Computed values

[Boltzmann equation in r2SCAN+rVV10] KCsSb (Pnma, no. 62), temperature: 300: direction-averaged lattice thermal conductivity κL at 300 K from dispersion-corrected r2SCAN = 0.35 W m⁻¹ K⁻¹, lowest directional κL at 300 K (r2SCAN, phonon BTE) = 0.34 W m⁻¹ K⁻¹, κL anisotropy (max/min) at 300 K from the r²SCAN phonon BTE = 1.10, mean phonon Γ/ω at 300 K (r2SCAN BTE) = 5.84 %, fraction of the phonon thermal conductivity carried by interband tunneling at 300 K (r2SCAN BTE) = 34.61 %
[Boltzmann equation in r2SCAN+rVV10] half-Heusler SnCoTa, temperature: 300: direction-averaged lattice thermal conductivity κL at 300 K from dispersion-corrected r2SCAN = 24.6 W m⁻¹ K⁻¹, lowest directional κL at 300 K (r2SCAN, phonon BTE) = 24.61 W m⁻¹ K⁻¹, κL anisotropy (max/min) at 300 K from the r²SCAN phonon BTE = 1.00, mean phonon Γ/ω at 300 K (r2SCAN BTE) = 0.50 %, fraction of the phonon thermal conductivity carried by interband tunneling at 300 K (r2SCAN BTE) = 0.00 % [experiment: thermal conductivity 5.7 W/(m K) (300 K, less the electrons' part)]
[Boltzmann equation in r2SCAN+rVV10] Ga3AsS3 (Cm), temperature: 300: direction-averaged lattice thermal conductivity κL at 300 K from dispersion-corrected r2SCAN = 13.0 W m⁻¹ K⁻¹, lowest directional κL at 300 K (r2SCAN, phonon BTE) = 12.16 W m⁻¹ K⁻¹, κL anisotropy (max/min) at 300 K from the r²SCAN phonon BTE = 1.16, mean phonon Γ/ω at 300 K (r2SCAN BTE) = 0.75 %, fraction of the phonon thermal conductivity carried by interband tunneling at 300 K (r2SCAN BTE) = 0.55 %
[Boltzmann equation in r2SCAN+rVV10] BeSiS3 (I-42d), temperature: 300: direction-averaged lattice thermal conductivity κL at 300 K from dispersion-corrected r2SCAN = 19.3 W m⁻¹ K⁻¹, lowest directional κL at 300 K (r2SCAN, phonon BTE) = 19.25 W m⁻¹ K⁻¹, κL anisotropy (max/min) at 300 K from the r²SCAN phonon BTE = 1.00, mean phonon Γ/ω at 300 K (r2SCAN BTE) = 0.48 %, fraction of the phonon thermal conductivity carried by interband tunneling at 300 K (r2SCAN BTE) = 1.68 %
[Boltzmann equation in r2SCAN+rVV10] W2TeSe3 (P3m1, no. 156), temperature: 300: direction-averaged lattice thermal conductivity κL at 300 K from dispersion-corrected r2SCAN = 28.78 W m⁻¹ K⁻¹, lowest directional κL at 300 K (r2SCAN, phonon BTE) = 1.75 W m⁻¹ K⁻¹, κL anisotropy (max/min) at 300 K from the r²SCAN phonon BTE = 24.20, mean phonon Γ/ω at 300 K (r2SCAN BTE) = 0.24 %, fraction of the phonon thermal conductivity carried by interband tunneling at 300 K (r2SCAN BTE) = 0.10 %
[Boltzmann equation in r2SCAN+rVV10] ZnBeSe2 (I-42d), temperature: 300: direction-averaged lattice thermal conductivity κL at 300 K from dispersion-corrected r2SCAN = 18.6 W m⁻¹ K⁻¹, lowest directional κL at 300 K (r2SCAN, phonon BTE) = 18.18 W m⁻¹ K⁻¹, κL anisotropy (max/min) at 300 K from the r²SCAN phonon BTE = 1.03, mean phonon Γ/ω at 300 K (r2SCAN BTE) = 0.50 %, fraction of the phonon thermal conductivity carried by interband tunneling at 300 K (r2SCAN BTE) = 0.92 %
[Boltzmann equation in r2SCAN+rVV10] SnCo2Ti2Te (I-42d, no. 122), temperature: 300: direction-averaged lattice thermal conductivity κL at 300 K from dispersion-corrected r2SCAN = 20.0 W m⁻¹ K⁻¹, lowest directional κL at 300 K (r2SCAN, phonon BTE) = 18.62 W m⁻¹ K⁻¹, κL anisotropy (max/min) at 300 K from the r²SCAN phonon BTE = 1.11, mean phonon Γ/ω at 300 K (r2SCAN BTE) = 0.42 %, fraction of the phonon thermal conductivity carried by interband tunneling at 300 K (r2SCAN BTE) = 2.24 %
[Boltzmann equation in r2SCAN+rVV10] SnIn2CdP4 (I-4, no. 82), temperature: 300: direction-averaged lattice thermal conductivity κL at 300 K from dispersion-corrected r2SCAN = 24.8 W m⁻¹ K⁻¹, lowest directional κL at 300 K (r2SCAN, phonon BTE) = 23.68 W m⁻¹ K⁻¹, κL anisotropy (max/min) at 300 K from the r²SCAN phonon BTE = 1.07, mean phonon Γ/ω at 300 K (r2SCAN BTE) = 0.33 %, fraction of the phonon thermal conductivity carried by interband tunneling at 300 K (r2SCAN BTE) = 0.38 %
[Boltzmann equation in r2SCAN+rVV10] InGe2As (Pmm2, no. 25), temperature: 300 (remark: without scattering by electrons): direction-averaged lattice thermal conductivity κL at 300 K from dispersion-corrected r2SCAN = 13.4 W m⁻¹ K⁻¹, lowest directional κL at 300 K (r2SCAN, phonon BTE) = 11.72 W m⁻¹ K⁻¹, κL anisotropy (max/min) at 300 K from the r²SCAN phonon BTE = 1.38
[Boltzmann equation in r2SCAN+rVV10] NiPS3 (C2/m, no. 12), temperature: 300 (remark: without scattering by spins): direction-averaged lattice thermal conductivity κL at 300 K from dispersion-corrected r2SCAN = 9.3 W m⁻¹ K⁻¹, lowest directional κL at 300 K (r2SCAN, phonon BTE) = 2.28 W m⁻¹ K⁻¹, κL anisotropy (max/min) at 300 K from the r²SCAN phonon BTE = 5.95
[Boltzmann equation in r2SCAN+rVV10] Sn3Ge4Si (P-43m, no. 215), temperature: 300: direction-averaged lattice thermal conductivity κL at 300 K from dispersion-corrected r2SCAN = 26.4 W m⁻¹ K⁻¹, lowest directional κL at 300 K (r2SCAN, phonon BTE) = 26.42 W m⁻¹ K⁻¹, κL anisotropy (max/min) at 300 K from the r²SCAN phonon BTE = 1.00, mean phonon Γ/ω at 300 K (r2SCAN BTE) = 0.45 %, fraction of the phonon thermal conductivity carried by interband tunneling at 300 K (r2SCAN BTE) = 0.52 %
[Boltzmann equation in r2SCAN+rVV10] 2H-WSeS, temperature: 300: direction-averaged lattice thermal conductivity κL at 300 K from dispersion-corrected r2SCAN = 59.6 W m⁻¹ K⁻¹, lowest directional κL at 300 K (r2SCAN, phonon BTE) = 3.24 W m⁻¹ K⁻¹, κL anisotropy (max/min) at 300 K from the r²SCAN phonon BTE = 27.09, mean phonon Γ/ω at 300 K (r2SCAN BTE) = 0.17 %, fraction of the phonon thermal conductivity carried by interband tunneling at 300 K (r2SCAN BTE) = 0.02 %
[Boltzmann equation in r2SCAN+rVV10] Al4GaAs5 (P3m1, no. 156), temperature: 300: direction-averaged lattice thermal conductivity κL at 300 K from dispersion-corrected r2SCAN = 45.8 W m⁻¹ K⁻¹, lowest directional κL at 300 K (r2SCAN, phonon BTE) = 29.50 W m⁻¹ K⁻¹, κL anisotropy (max/min) at 300 K from the r²SCAN phonon BTE = 1.83, mean phonon Γ/ω at 300 K (r2SCAN BTE) = 0.29 %, fraction of the phonon thermal conductivity carried by interband tunneling at 300 K (r2SCAN BTE) = 0.17 %
[Boltzmann equation in r2SCAN+rVV10] WO2 (P63/mmc, no. 194), temperature: 300: direction-averaged lattice thermal conductivity κL at 300 K from dispersion-corrected r2SCAN = 179.0 W m⁻¹ K⁻¹, lowest directional κL at 300 K (r2SCAN, phonon BTE) = 3.03 W m⁻¹ K⁻¹, κL anisotropy (max/min) at 300 K from the r²SCAN phonon BTE = 88.06, mean phonon Γ/ω at 300 K (r2SCAN BTE) = 0.34 %, fraction of the phonon thermal conductivity carried by interband tunneling at 300 K (r2SCAN BTE) = 0.02 %
[Boltzmann equation in r2SCAN+rVV10] L21 TiFe2Ge, temperature: 300: direction-averaged lattice thermal conductivity κL at 300 K from dispersion-corrected r2SCAN = 46.4 W m⁻¹ K⁻¹, lowest directional κL at 300 K (r2SCAN, phonon BTE) = 46.36 W m⁻¹ K⁻¹, κL anisotropy (max/min) at 300 K from the r²SCAN phonon BTE = 1.00, mean phonon Γ/ω at 300 K (r2SCAN BTE) = 0.17 %, fraction of the phonon thermal conductivity carried by interband tunneling at 300 K (r2SCAN BTE) = 0.44 %
[Boltzmann equation in r2SCAN+rVV10] VTaCu2Ag2Cs2Te8 (P21, no. 4), temperature: 300: direction-averaged lattice thermal conductivity κL at 300 K from dispersion-corrected r2SCAN = 0.37 W m⁻¹ K⁻¹, lowest directional κL at 300 K (r2SCAN, phonon BTE) = 0.23 W m⁻¹ K⁻¹, κL anisotropy (max/min) at 300 K from the r²SCAN phonon BTE = 1.93, mean phonon Γ/ω at 300 K (r2SCAN BTE) = 2.86 %, fraction of the phonon thermal conductivity carried by interband tunneling at 300 K (r2SCAN BTE) = 22.73 %
[Boltzmann equation in r2SCAN+rVV10] chalcopyrite GaAgTe2, temperature: 300: direction-averaged lattice thermal conductivity κL at 300 K from dispersion-corrected r2SCAN = 1.58 W m⁻¹ K⁻¹, lowest directional κL at 300 K (r2SCAN, phonon BTE) = 1.52 W m⁻¹ K⁻¹, κL anisotropy (max/min) at 300 K from the r²SCAN phonon BTE = 1.05, mean phonon Γ/ω at 300 K (r2SCAN BTE) = 3.30 %, fraction of the phonon thermal conductivity carried by interband tunneling at 300 K (r2SCAN BTE) = 6.00 % [experiment: thermal conductivity 1 W/(m K) (chalcopyrite, 300 K)]
[Boltzmann equation in r2SCAN+rVV10] Ir3InS6 (I41/amd, no. 141), temperature: 300: direction-averaged lattice thermal conductivity κL at 300 K from dispersion-corrected r2SCAN = 18.6 W m⁻¹ K⁻¹, lowest directional κL at 300 K (r2SCAN, phonon BTE) = 14.90 W m⁻¹ K⁻¹, κL anisotropy (max/min) at 300 K from the r²SCAN phonon BTE = 1.37, mean phonon Γ/ω at 300 K (r2SCAN BTE) = 0.40 %, fraction of the phonon thermal conductivity carried by interband tunneling at 300 K (r2SCAN BTE) = 2.00 %
[Boltzmann equation in r2SCAN+rVV10] Cs2AgIn3Te6 (C2/c), temperature: 300: direction-averaged lattice thermal conductivity κL at 300 K from dispersion-corrected r2SCAN = 0.24 W m⁻¹ K⁻¹, lowest directional κL at 300 K (r2SCAN, phonon BTE) = 0.21 W m⁻¹ K⁻¹, κL anisotropy (max/min) at 300 K from the r²SCAN phonon BTE = 1.23, mean phonon Γ/ω at 300 K (r2SCAN BTE) = 6.87 %, fraction of the phonon thermal conductivity carried by interband tunneling at 300 K (r2SCAN BTE) = 59.72 %
[Boltzmann equation in r2SCAN+rVV10] Pt2GeS6 (P-31m), temperature: 300: direction-averaged lattice thermal conductivity κL at 300 K from dispersion-corrected r2SCAN = 35.9 W m⁻¹ K⁻¹, lowest directional κL at 300 K (r2SCAN, phonon BTE) = 2.45 W m⁻¹ K⁻¹, κL anisotropy (max/min) at 300 K from the r²SCAN phonon BTE = 21.46, mean phonon Γ/ω at 300 K (r2SCAN BTE) = 0.35 %, fraction of the phonon thermal conductivity carried by interband tunneling at 300 K (r2SCAN BTE) = 0.32 %
[Boltzmann equation in r2SCAN+rVV10] PdTl2As4Se8 (P-1, no. 2), temperature: 300: direction-averaged lattice thermal conductivity κL at 300 K from dispersion-corrected r2SCAN = 0.38 W m⁻¹ K⁻¹, lowest directional κL at 300 K (r2SCAN, phonon BTE) = 0.24 W m⁻¹ K⁻¹, κL anisotropy (max/min) at 300 K from the r²SCAN phonon BTE = 2.31, mean phonon Γ/ω at 300 K (r2SCAN BTE) = 4.57 %, fraction of the phonon thermal conductivity carried by interband tunneling at 300 K (r2SCAN BTE) = 32.07 %
[Boltzmann equation in r2SCAN+rVV10] cubic AlAs, temperature: 300: direction-averaged lattice thermal conductivity κL at 300 K from dispersion-corrected r2SCAN = 100.5 W m⁻¹ K⁻¹, lowest directional κL at 300 K (r2SCAN, phonon BTE) = 100.45 W m⁻¹ K⁻¹, κL anisotropy (max/min) at 300 K from the r²SCAN phonon BTE = 1.00, mean phonon Γ/ω at 300 K (r2SCAN BTE) = 0.30 %, fraction of the phonon thermal conductivity carried by interband tunneling at 300 K (r2SCAN BTE) = 0.00 % [experiment: thermal conductivity 0.91 W/(cm K)]
[Boltzmann equation in r2SCAN+rVV10] GaAl3Sb4 (P-43m), temperature: 300: direction-averaged lattice thermal conductivity κL at 300 K from dispersion-corrected r2SCAN = 40.9 W m⁻¹ K⁻¹, lowest directional κL at 300 K (r2SCAN, phonon BTE) = 40.93 W m⁻¹ K⁻¹, κL anisotropy (max/min) at 300 K from the r²SCAN phonon BTE = 1.00, mean phonon Γ/ω at 300 K (r2SCAN BTE) = 0.33 %, fraction of the phonon thermal conductivity carried by interband tunneling at 300 K (r2SCAN BTE) = 0.39 %
[Boltzmann equation in r2SCAN+rVV10] NbCs3Te4 (Pnma, no. 62), temperature: 300: direction-averaged lattice thermal conductivity κL at 300 K from dispersion-corrected r2SCAN = 0.18 W m⁻¹ K⁻¹, lowest directional κL at 300 K (r2SCAN, phonon BTE) = 0.17 W m⁻¹ K⁻¹, κL anisotropy (max/min) at 300 K from the r²SCAN phonon BTE = 1.10, mean phonon Γ/ω at 300 K (r2SCAN BTE) = 6.90 %, fraction of the phonon thermal conductivity carried by interband tunneling at 300 K (r2SCAN BTE) = 59.07 %
[Boltzmann equation in r2SCAN+rVV10] Al2MgAs2Se (Imm2, no. 44), temperature: 300: direction-averaged lattice thermal conductivity κL at 300 K from dispersion-corrected r2SCAN = 28.3 W m⁻¹ K⁻¹, lowest directional κL at 300 K (r2SCAN, phonon BTE) = 23.67 W m⁻¹ K⁻¹, κL anisotropy (max/min) at 300 K from the r²SCAN phonon BTE = 1.43, mean phonon Γ/ω at 300 K (r2SCAN BTE) = 0.54 %, fraction of the phonon thermal conductivity carried by interband tunneling at 300 K (r2SCAN BTE) = 0.18 %
[Boltzmann equation in r2SCAN+rVV10] HfGe2N4 (P-3m1, no. 164), temperature: 300: direction-averaged lattice thermal conductivity κL at 300 K from dispersion-corrected r2SCAN = 47.4 W m⁻¹ K⁻¹, lowest directional κL at 300 K (r2SCAN, phonon BTE) = 8.55 W m⁻¹ K⁻¹, κL anisotropy (max/min) at 300 K from the r²SCAN phonon BTE = 7.82, mean phonon Γ/ω at 300 K (r2SCAN BTE) = 0.80 %, fraction of the phonon thermal conductivity carried by interband tunneling at 300 K (r2SCAN BTE) = 0.00 %
[Boltzmann equation in r2SCAN+rVV10] CuAu-I ordered InGaAs2 (P-4m2), temperature: 300: direction-averaged lattice thermal conductivity κL at 300 K from dispersion-corrected r2SCAN = 21.0 W m⁻¹ K⁻¹, lowest directional κL at 300 K (r2SCAN, phonon BTE) = 19.14 W m⁻¹ K⁻¹, κL anisotropy (max/min) at 300 K from the r²SCAN phonon BTE = 1.14, mean phonon Γ/ω at 300 K (r2SCAN BTE) = 0.80 %, fraction of the phonon thermal conductivity carried by interband tunneling at 300 K (r2SCAN BTE) = 0.00 % [experiment: In0.5Ga0.5As (alloy, F-43m): thermal conductivity 0.05 W/(cm K) (polycrystal, lattice part, minimum of the alloy series)]
[Boltzmann equation in r2SCAN+rVV10] ScBr3 (P63/mcm, no. 193), temperature: 300: direction-averaged lattice thermal conductivity κL at 300 K from dispersion-corrected r2SCAN = 2.9 W m⁻¹ K⁻¹, lowest directional κL at 300 K (r2SCAN, phonon BTE) = 0.45 W m⁻¹ K⁻¹, κL anisotropy (max/min) at 300 K from the r²SCAN phonon BTE = 17.46, mean phonon Γ/ω at 300 K (r2SCAN BTE) = 4.98 %, fraction of the phonon thermal conductivity carried by interband tunneling at 300 K (r2SCAN BTE) = 4.00 %
[Boltzmann equation in r2SCAN+rVV10] HgBaKAs (F-43m, no. 216), temperature: 300: direction-averaged lattice thermal conductivity κL at 300 K from dispersion-corrected r2SCAN = 0.47 W m⁻¹ K⁻¹, lowest directional κL at 300 K (r2SCAN, phonon BTE) = 0.47 W m⁻¹ K⁻¹, κL anisotropy (max/min) at 300 K from the r²SCAN phonon BTE = 1.00, mean phonon Γ/ω at 300 K (r2SCAN BTE) = 7.44 %, fraction of the phonon thermal conductivity carried by interband tunneling at 300 K (r2SCAN BTE) = 20.26 %
[Boltzmann equation in r2SCAN+rVV10] SnHgCs2Te4 (I-42m, no. 121), temperature: 300: direction-averaged lattice thermal conductivity κL at 300 K from dispersion-corrected r2SCAN = 0.64 W m⁻¹ K⁻¹, lowest directional κL at 300 K (r2SCAN, phonon BTE) = 0.51 W m⁻¹ K⁻¹, κL anisotropy (max/min) at 300 K from the r²SCAN phonon BTE = 1.79, mean phonon Γ/ω at 300 K (r2SCAN BTE) = 4.00 %, fraction of the phonon thermal conductivity carried by interband tunneling at 300 K (r2SCAN BTE) = 10.00 %
[Boltzmann equation in r2SCAN+D4] 3R-MoS2, temperature: 300: direction-averaged lattice thermal conductivity κL at 300 K from dispersion-corrected r2SCAN = 68.0 W m⁻¹ K⁻¹, lowest directional κL at 300 K (r2SCAN, phonon BTE) = 2.65 W m⁻¹ K⁻¹, κL anisotropy (max/min) at 300 K from the r²SCAN phonon BTE = 38.32, mean phonon Γ/ω at 300 K (r2SCAN BTE) = 0.20 %, fraction of the phonon thermal conductivity carried by interband tunneling at 300 K (r2SCAN BTE) = 0.04 % [experiment: MoS2 (P63/mmc): thermal conductivity 52 W/(m K) (298 K, few-layer)]
[Boltzmann equation in r2SCAN+rVV10] W2Se3S (P63/mmc, no. 194), temperature: 300: direction-averaged lattice thermal conductivity κL at 300 K from dispersion-corrected r2SCAN = 38.3 W m⁻¹ K⁻¹, lowest directional κL at 300 K (r2SCAN, phonon BTE) = 2.64 W m⁻¹ K⁻¹, κL anisotropy (max/min) at 300 K from the r²SCAN phonon BTE = 21.25, mean phonon Γ/ω at 300 K (r2SCAN BTE) = 0.22 %, fraction of the phonon thermal conductivity carried by interband tunneling at 300 K (r2SCAN BTE) = 1.30 %